Calculations on HfTi3Si2 (Fmm2) with PET-OMat-S (machine-learned potential) yield a volume of 16.5 Å³/atom.

With PET-OMat-S (machine-learned potential), we obtain for Sr2MgSn3 (Cm) a volume of 30.8 Å³/atom.

Calculations on ZrIrCo₄ (F4̄3m) (ε_[001] = +1%, uniaxial) with PET-OMat-S (machine-learned potential) yield a volume of 13.0 Å³/atom.

With r2SCAN+D3(BJ), we obtain for Bi2OS2 (P4/nmm) a volume of 21.7 Å³/atom.

With PBEsol, we obtain for VAu₂ (Cmcm) (-0.5% equibiaxial strain in (001)) a volume of 15.9 Å³/atom. In experiments on unstrained VAu2 (Cmcm), the volume is 15.93 Å³/atom (diffraction).

With PBEsol, we obtain for ordered Ti₂In₀.₅Ga₀.₅ (C2/m) a volume of 16.7 Å³/atom.

Calculations on ordered AuAl₀.₅In₀.₅O₂ (R3̄m) with PBEsol yield a volume of 12.8 Å³/atom.

Calculations on IrPtRh₄Ni₂Al₈ (Imm2) with PBEsol yield a volume of 13.1 Å³/atom.

Calculations on K2LiMnH6 (P-3m1) with MS-B86bl yield a volume of 14.5 Å³/atom.

With GFN1-xTB (tight binding), we obtain for TaPd₇ (I4/mmm) (+3% equibiaxial strain in (110)) a volume of 15.7 Å³/atom.

With MACE-MPA-0 (machine-learned potential), we obtain for Ni5CuGa4 (P4/mmm) a volume of 12.2 Å³/atom.

Calculations on AuNi₄ (Immm) with r2SCAN yield a volume of 12.0 Å³/atom.